Calculated properties

Calculations on titanium silver fluoride (TiAgF6) (space group P-1, triclinic) with DFT (r2SCAN) yield a longest Ti–X distance (X = first-shell neighbor) of 1.901 Å.
Calculations on potassium yttrium sulfide (KYS2) (space group R-3m, rhombohedral) ((11-20) plane strained biaxially by +1%) with r2SCAN+D3(BJ)-ATM yield an energy difference ΔE with respect to the unstrained lattice of 1.612 meV/atom and an avg. in-plane stress (+ = tension) of 0.997 GPa.
With DFT (LDA), we obtain for intermetallic TaAuCuZn (space group F-43m, cubic) a DOS within ~0.2 eV of EF of 0.440 states/eV per atom and an average band velocity magnitude at EF of 4.720 10⁵ m/s.
With DFT-PBEsol, we obtain for SnSi3 (space group Cm) (-1.5% biaxial strain in the (001) plane) an average volume per atom of 22.7 Å3/atom.
With r2SCAN+D3(BJ), we obtain for Sb2Se2Te (space group R-3m, rhombohedral) ([11-20]–[0001] shear strain: +3%) a lowest ω_opt(Γ) (< 0 if imaginary) of 46.34 cm^-1.
Calculations on intermetallic V3Sn (space group P4/mmm, tetragonal) with DFT (r2SCAN) yield an average volume per atom of 15.1 Å3/atom. In experiments on V3Sn (Pm-3n), the volume is 14.99 Å³/atom (diffraction).
Calculations on Ca4AsP11 (space group P1, triclinic) ((100) plane strained biaxially by +1%) with hybrid DFT (HSE06) yield a calculated minimum direct band gap of 1.932 eV.
With PBEsol+SOC, we obtain for Pt7Ni (space group Fm-3m) (remark: doubtful) a magnetic moment per atom of 0.18 Bohr magnetons per atom.
With DFT (r2SCAN), we obtain for lithium gallium scandium oxide (Li2GaScO4) (space group P2/m, monoclinic) an effective mass of electrons of 0.54 m₀.
With DFT (r2SCAN), we obtain for MgSc2SiN4 (space group I-42m, tetragonal) an average volume per atom of 12.6 Å3/atom.
With DFT-PBEsol, we obtain for PbCd4SeTe4 (space group I4/mmm, tetragonal) (with the lattice vectors of PbSn4SeTe4) (remark: without LO-TO splitting) a top zone-centre optical mode of 105 cm^-1.
With SOGGA, we obtain for Sn4Ge7Pb (space group P3m1) a DOS within ~0.4 eV of EF of 0.177 states/eV per atom.
With SOGGA, we obtain for Ga2AlBN4 (space group P-42m, tetragonal) ((001) plane strained biaxially by +0.75%) an average volume per atom of 9.6 Å3/atom.
With DFT (r2SCAN), we obtain for Cd3Zn2Se4Te (space group Cm, monoclinic) an average volume per atom of 27.4 Å3/atom.
With DFT-PBEsol, we obtain for TiRuV2N4 (space group P3m1) a lowest ω_opt(Γ) (< 0 if imaginary) of 94.73 cm^-1.
With CAM-B3LYP, we obtain for MgZrIrAl (space group F-43m) (on the lattice of MgZrIrIn) a calculated band-gap energy of 3.48 eV.
Calculations on Mn2CdHgS3Se (space group Pm) (on the lattice of Zn2CdHgS3Se) with MACE-MPA-0 (machine-learned potential) (remark: without LO-TO splitting) yield a top zone-centre optical mode of 299 cm^-1.
With BEEF-vdW, we obtain for intermetallic Ta2W3Ru2 (space group R-3m, rhombohedral) a DOS within ~0.2 eV of EF of 0.896 states/eV per atom.
Calculations on intermetallic Ni3Cu (space group R-3m, rhombohedral) with HSEsol (remark: doubtful) yield an average volume per atom of 10.9 Å3/atom.
Calculations on intermetallic MnFeInGa (space group Pmmm, orthorhombic) with DFT-PBEsol yield a heat of formation of 0.13 eV per atom.
With DFT (r2SCAN), we obtain for manganese nickel tin nitride (Mn5NiSn2N2) (space group I4/mmm, tetragonal) (remark: doubtful: the cell and its end members may not have kept one structure) an excess enthalpy over a mechanical mixture of Pm-3m Mn3SnN and Pm-3m Ni3SnN of -35.74 meV/atom.
Calculations on intermetallic LiTiRhPb (space group F-43m, cubic) with PET-OMat-S (machine-learned potential) yield an average volume per atom of 16.4 Å3/atom.
With AM05, we obtain for intermetallic Sc3AlPb (space group Pm-3m, cubic) a calculated band-gap energy of 0.00 eV.
Calculations on YNi2SiP (space group I4mm, tetragonal) with hybrid DFT (HSE06) yield a calculated band-gap energy of 0.00 eV.
With MACE-MPA-0 (machine-learned potential), we obtain for intermetallic TaRuZnNi (space group Pmmm, orthorhombic) a bulk elastic modulus of 207 GPa.
Calculations on barium manganese antimonide (BaMn2Sb2) (space group I4/mmm, tetragonal) (+1% uniaxial strain parallel to [100]) with PBEsol+DMFT (remark: not the ground state) yield a calculated band-gap energy of 0.00 eV. Experiment gives unstrained BaMn2Sb2 (tetragonal ThCr2Si2-type, I4/mmm) a band gap of 0.41 eV (four-probe electrical resistivity).
With HSE06+D3(BJ), we obtain for SnZr2S2Se4 (space group C2) (on the lattice of SnPt2S2Se4) a calculated band-gap energy of 0.00 eV.
With vdW-DF-cx, we obtain for Cs2Be2PAs (space group P-6m2, hexagonal) an average volume per atom of 24.8 Å3/atom.
With DFT-PBEsol, we obtain for InGa2AlSb2As2 (space group Cm, monoclinic) (remark: without LO-TO splitting) a top zone-centre optical mode of 333 cm^-1.
Calculations on Cd5Se3Te2 (space group Immm, orthorhombic) with DFT-PBEsol yield a DOS within ~0.2 eV of EF of 0.268 states/eV per atom.
With AM05, we obtain for silver beryllium arsenide (AgBeAs) (space group P6_3/mmc, hexagonal) a heat of formation of 0.13 eV per atom.
Calculations on intermetallic HfIr2Zn (space group P4/mmm, tetragonal) with HSEsol+SOC yield an average volume per atom of 15.0 Å3/atom.